First-principles data

## Si2Se (Pmmn)
HSE06 hybrid DFT results
computed least direct gap: 0.20 eV

## α-strontium diphosphate, (011) face
r²SCAN+rVV10 results
surface energy: 0.73 J/m²

## benitoite-type TiBaSi$_{3}$O$_{9}$
TASK results
computed excess of the least direct gap over the band gap in TASK: 0.02 eV

## cubic Laves phase Mg$_{2}$La, (211) face
r2SCAN meta-GGA results
surface energy: 0.90 J/m²

## Zn3In2O6 (P1)
r2SCAN meta-GGA results
computed band gap: 1.22 eV
measured: Zn3In2O6 (lamellar, wurtzite-type ZnO slabs interspersed with InO3 lamella, R-3m): band gap 2.6 eV

## Li2PtIn (F-43m), (111) surface
r2SCAN meta-GGA results
surface energy: 0.80 J/m²

## rocksalt lead polonide, atoms: as cut, against: InP
G0W0@r²SCAN results
computed band gap by G0W0: 0.73 eV

## CoZr$_{6}$As$_{2}$ (P$\bar{6}$2m), (10$\bar{1}$0) face, spin polarisation off
r2SCAN meta-GGA results
surface energy: 1.62 J/m²

## SnPb$_{31}$Se$_{32}$ (Pm$\bar{3}$m)
HSE06 hybrid DFT results
computed band gap: 0.58 eV

## AgPS (Pbcn)
r2SCAN meta-GGA results
volume: 20.8 Å³ per atom

## Ti4InN (P63/mmc)
r2SCAN meta-GGA results
remark: the magnetic order is undecided
largest atomic moment: 0.70 μB
magnetisation: 0.00 T
size of the spin polarisation at Fermi level: 0.00 %
lead of parallel spins over the best other order: -4 meV per magnetic atom

## In$_{4}$NiSr (Cmcm)
r²SCAN+rVV10 results
elongation of the equilibrium shape: 1.01
flatness of the equilibrium shape: 1
share of the equilibrium shape on its main form of face: 32 %
mean surface energy of the equilibrium shape: 0.98 J/m²
formation energy of a 5 nm particle: -0.228 eV per atom
sphericity of the equilibrium shape: 0.96

## InSi$_{2}$Sb (I$\bar{4}$2d)
r²SCAN+rVV10 results
net magnetic moment: 0.00 μB per atom

## Ti$_{2}$Rb$_{2}$Se$_{5}$ (C2/m)
r²SCAN+rVV10 results
formation energy: -1.31 eV per atom

## TiAg$_{3}$KSe$_{4}$ (P$\bar{4}$3m)
r²SCAN+rVV10 results
volume: 28.4 Å³ per atom

## BaSrSb3 (Pnna)
r²SCAN+rVV10 results
formation energy: -0.97 eV per atom

## Ir$_{2}$La$_{5}$ (C2/c)
r2SCAN meta-GGA results
remark: the magnetic order is undecided
net magnetic moment: 0.05 μB per atom

## powellite (calcium molybdenum oxide)
r²SCAN, harmonic results
lowest optical phonon at Γ (negative if imaginary) by r2SCAN: 113 cm⁻¹
highest phonon at Γ without the LO shift by r2SCAN: 895 cm⁻¹
lowest phonon among the waves that double the cell (negative if imaginary) by r2SCAN: 72 cm⁻¹
most imaginary phonon (negative, or 0 if there is none) by r2SCAN: 0 cm⁻¹
top of the phonon spectrum by r2SCAN: 916 cm⁻¹
mean phonon frequency by r2SCAN: 377 cm⁻¹
measured: highest zone-centre phonon 877 cm⁻¹ (Raman spectroscopy)

## Cd$_{7}$PtSb$_{16}$ (I222)
r²SCAN+rVV10 results
net magnetic moment: 0.00 μB per atom

## VMgSi$_{2}$O$_{6}$ (C2/c)
BEEF-vdW results
density: 3.30 g/cm³
energy above competing phases: 59 meV/atom

## PbTe$_{2}$ (I4/mcm), (112) face
DFT (PBEsol) results
surface energy: 0.24 J/m²

## Sn$_{3}$Ni$_{8}$Mn$_{5}$ (R$\bar{3}$m)
r²SCAN+rVV10 results
remark: 85% if the elements aren't told apart
share of the equilibrium shape on its main form of face: 45 %

## Ga$_{2}$Sb$_{2}$Te$_{5}$ (P$\bar{3}$m1)
rev-vdW-DF2 results
formation energy: -0.13 eV per atom

## TeSe (P3$_{1}$21)
r²SCAN+rVV10 results
binding energy of a hydrogen-like acceptor: 13.8 meV
orbital radius of a hydrogen-like acceptor: 22.8 Å
binding energy of a hydrogen-like donor: 3.8 meV
orbital radius of a hydrogen-like donor: 90.4 Å
static permittivity that screens a point charge: 21.3

## SnTi$_{3}$O$_{8}$ (P2)
r2SCAN meta-GGA results
density: 5.07 g/cm³
energy above competing phases: 23 meV/atom
cohesive energy: 6.28 eV/atom

## AlBa$_{2}$Se$_{4}$ (P2$_{1}$/c)
r²SCAN+rVV10 results
shear modulus: 17 GPa
Young's modulus: 44 GPa

## ZnBa$_{2}$O$_{3}$ (Pnma)
r2SCAN meta-GGA results
density: 6.26 g/cm³
energy above competing phases: 26 meV/atom
cohesive energy: 4.77 eV/atom

## Ga$_{9}$Rh$_{3}$La$_{2}$ (C2/c)
r2SCAN meta-GGA results
volume: 17.5 Å³ per atom

## V$_{8}$N (P4$_{2}$/mnm)
r2SCAN meta-GGA results
net magnetic moment: 0.00 μB per atom

## ordered MnSb$_{0.25}$As$_{0.75}$ (P$\bar{6}$m2)
r2SCAN meta-GGA results
shear modulus: 38 GPa
Young's modulus: 95 GPa

## Sr$_{6}$CdSnB$_{6}$O$_{18}$ (R$\bar{3}$)
r2SCAN meta-GGA results
formation energy: -2.82 eV per atom

## ordered Ga$_{0.5}$Al$_{0.5}$N (Pna2$_{1}$)
DD-RSH-CAM with spin-orbit coupling results
computed excess of the least direct gap over the band gap by DD-RSH-CAM: 0.00 eV